- monoclinic Y2O3 in C2/m, at 20 GPa: MS1 computed electronic band gap 4.85 eV; vs experiment: Y2O3 (Ia-3) at ambient pressure: band gap 5.6 eV (approximate value)
- NiAgRu6 in P2/m: DFT-r2SCAN volume per atom 13.7 Å³/atom
- WSBr4 in #2, at 2 GPa: HSE06+D3 effective mass of electrons 2.31 m0
- CrAu3 in #221, -2% biaxial strain in the (001) plane: DFT (LDA) density of electronic states g(E) within roughly 0.2 eV on either side of the Fermi level 0.476 states/eV per atom, mean Fermi velocity ⟨v_F⟩ 4.855 10⁵ m/s, spin polarization near E_F 6.95 %, largest atomic spin magnetic moment 3.699 μ_B, M_orb for the most magnetic atomic species -0.013 μ_B, ⟨σ_∥⟩ (tension positive) -2.136 GPa
- ZrFePt4 in #216: DFT-PBEsol density of electronic states g(E) within roughly 0.2 eV on either side of the Fermi level 1.036 states/eV per atom, spin polarization near E_F -65.01 %, largest atomic spin magnetic moment 3.033 μ_B
- CsRbAgBi in #11: DFT-HSE06 computed minimum direct energy gap 1.274 eV, hole effective mass m_h* harmonically averaged over directions 2.150 m0
- CaRu4Sb12 in #204: DFT-PBEsol (remark: without LO-TO splitting) highest Γ-point phonon frequency 227 cm^-1
- Cs2AuBi in Cmcm, +3% biaxial strain in the (001) plane: DFT-r2SCAN computed minimum direct energy gap 1.112 eV
- InSb2Se4 in #12, C2/m order with 47% unlike pairs: optB88-vdW density of electronic states g(E) within roughly 0.4 eV on either side of the Fermi level 0.315 states/eV per atom
- In4BNP4 in #160, -3.6% uniaxial strain along [0001], other dimensions held: N12 strain energy per atom 16.92 meV/atom, applied uniaxial stress (σ > 0 for tension) -7.430 GPa
- In6S7 in #11, +1.6% uniaxial strain along [010]: BEEF-vdW computed electronic band gap 0.37 eV; vs experiment: unstrained In6S7 (P21/m): band gap 0.64 eV (single crystal, electrical conductivity and Hall coefficient against temperature)
- HfS3 in #11, +0.5% uniaxial strain along [010]: rev-vdW-DF2 volume per atom 20.5 Å³/atom
- Na3Cu3P2S8 in P1: DFT-r2SCAN computed electronic band gap 2.18 eV
- GaAl3P3As in #156: GFN1-xTB (tight binding) B_0 69 GPa
- Re3Pt5 in #65: DFT-r2SCAN volume per atom 14.9 Å³/atom
- RbNaPb2Sb2 in #156: DFT-HSE06 formation energy -0.31 eV per atom
- RuCoSi in #129, -1.5% biaxial strain in the (001) plane: DFT-r2SCAN density of electronic states g(E) within roughly 0.2 eV on either side of the Fermi level 0.720 states/eV per atom, spin polarization near E_F -5.66 %, largest atomic spin magnetic moment 1.036 μ_B
- Ga6AsSb5 in #25: DFT (LDA) formation energy -0.15 eV per atom
- In6AsS4 in Cmcm: DFT-PBEsol density of electronic states g(E) within roughly 0.4 eV on either side of the Fermi level 0.238 states/eV per atom
- PtPd5As in #123, +1.5% biaxial strain in the (001) plane: TM density of electronic states g(E) within roughly 0.2 eV on either side of the Fermi level 0.673 states/eV per atom, strain energy per atom 4.613 meV/atom, ⟨σ_∥⟩ (tension positive) 3.215 GPa
- CsRb2ReO4 in #112: DFT-PBEsol formation energy -1.68 eV per atom
- BiSbSi2O7 in #5: DFT-PBEsol volume per atom 13.6 Å³/atom
- LaRhNiSnSb in P4/nmm, -2% biaxial strain in the (100) plane: DFT-PBEsol volume per atom 19.7 Å³/atom
- MgCu2SiSe4 in Pmn21: DFT-HSE06 volume per atom 22.2 Å³/atom; vs experiment: volume 21.98 Å³/atom (293 K, diffraction)